Computed values

We ran hybrid DFT (HSE06) on beryllium cobalt selenide (Be₃CoSe₄) (#121) and found that its theoretical minimum direct band gap is 2.83 eV and its theoretical E_g^SOC is 2.73 eV.
When ordered In₀.₅Al₀.₅F₃ (#148) is calculated with hybrid DFT (HSE06), the theoretical minimum direct band gap is 7.79 eV and the theoretical E_g^SOC is 7.75 eV.
When ordered In₀.₇₅Al₀.₂₅P (#121) is calculated with hybrid DFT (HSE06), the theoretical minimum direct band gap is 1.99 eV. In the lab, In0.75Al0.25P (alloy, P63mc) shows a band gap of 2.05 eV (nanostructure, 300 K, cathodoluminescence).
We ran hybrid DFT (HSE06) on BiMgCdAlTe₂ (#160) and found that its theoretical minimum direct band gap is 0.99 eV.
When cesium gallium antimonide (CsGaSb₂) (#33) is calculated with hybrid DFT (HSE06), the theoretical minimum direct band gap is 1.98 eV.
We ran hybrid DFT (HSE06) on FeSeS (Pbca) and found that its theoretical minimum direct band gap is 2.04 eV.
We ran hybrid DFT (HSE06) on LiBiTe2 (R-3m) and found that its theoretical minimum direct band gap is 1.61 eV.
When PtSiS (#61) is calculated with hybrid DFT (HSE06), the theoretical minimum direct band gap is 1.91 eV and the theoretical E_g^SOC is 1.78 eV.
When zinc molybdenum oxide (ZnMoO₄) (#13) is calculated with r2SCANh, the theoretical minimum direct band gap is 3.43 eV, the theoretical E_g^SOC is 3.40 eV, the D_calc is 5.76 g/cm³ and the energy relative to competing phases is -23 meV atom⁻¹. In experiments on ZnMoO4 (P2/c), the optical gap is 3.17 eV (at an unstated temperature, by optical absorption, on a powder of microcrystals) and the band gap is 3.22 eV (wolframite). In experiments on ZnMoO4 (P-1), the density is 4.34 g/cm³.
We ran r2SCANh on BaSrHgSn (P4/nmm) and found that its theoretical minimum direct band gap is 0.76 eV, its D_calc is 6.44 g/cm³ and its energy relative to competing phases is -6 meV atom⁻¹.
When BiCd₂SbI₄ (#160) is calculated with hybrid DFT (HSE06), the theoretical minimum direct band gap is 1.23 eV.
We ran hybrid DFT (HSE06) on SnTa2O6 (C2/c) and found that its theoretical minimum direct band gap is 3.03 eV.